Ge5SiN8 in F-43m; SevenNet-0+D3(BJ) (machine-learned potential); average volume per atom: 10 Å³ per atom
MgZnO2 in R-3m, (0001) plane strained biaxially by -1%; PBE; calculated electronic band gap: 2.5 eV [measured: Mg0.5Zn0.5O (alloy): band gap 4.5 eV (film)]
InAlN2 in Pmc2_1, (001) plane strained biaxially by +1.6%; LDA; energy relative to the unstrained structure: 6.726 meV per atom; mean in-plane stress σ∥ (positive = tensile): 5.272 GPa
Pb2ZrTiO6 in Amm2; PBE; calculated electronic band gap: 2.3 eV
NiO in R-3m; PBEsol (remark: doubtful); calculated electronic band gap: 0.7 eV [measured: band gap 4.0 eV (powder, O K-edge x-ray emission and absorption)]
RuNi in R-3m; LDA; average volume per atom: 12 Å³ per atom
Pt6GeSi2 in P-62m, (0001) plane strained biaxially by -2%; PW91; electronic DOS in a window of about ±0.2 eV centered on the Fermi energy: 0.238 states/eV per atom
Na2TaNbO6 in P4/mmm; r²SCAN (remark: doubtful: it includes the strain energy of another functional's geometry); relative total energy (Pm phase taken as zero): 6.19 meV per atom
V3Re7 in P3m1; MACE-MPA-0 (machine-learned potential) (remark: without LO-TO splitting); highest phonon wavenumber at q = 0 (without LO–TO splitting): 198 cm⁻¹
ScBi2TiO6 in R3, (0001) plane strained biaxially by -4.5%; PBEsol; calculated electronic band gap: 0.0 eV
CuAu-ordered Ga2PAs in P-4m2; PET-OMAD-S (machine-learned potential); lowest zone-centre optic mode frequency (negative when imaginary): 83.12 cm⁻¹
Na2MnCl4 in Pbam, alternating spin-up and spin-down (010) planes; PBEsol+U (remark: doubtful: it includes the strain energy of another functional's geometry); energy difference ΔE with respect to the ferromagnetically initialised state: -0.47 meV per Mn atom
L12 Au3Ni in Pm-3m, external pressure of 6 GPa; PET-OMat-S (machine-learned potential) (remark: without LO-TO splitting); highest phonon wavenumber at q = 0 (without LO–TO splitting): 178 cm⁻¹
rock-salt AlAs; PBEsol (remark: without LO-TO splitting); highest phonon wavenumber at q = 0 (without LO–TO splitting): 195 cm⁻¹ [measured: AlAs (zinc blende, F-43m): highest zone-centre phonon 363 cm⁻¹ (Raman)]
CaPbTi2O6 in P4/mmm; WC; calculated Eg (direct): 1.538 eV
NaI in Fm-3m, (111) plane strained biaxially by -0.5%; AM05; harmonic average of the effective mass of holes over crystal directions: 0.797 m₀; energy relative to the unstrained structure: 0.277 meV per atom; mean in-plane stress σ∥ (positive = tensile): -0.126 GPa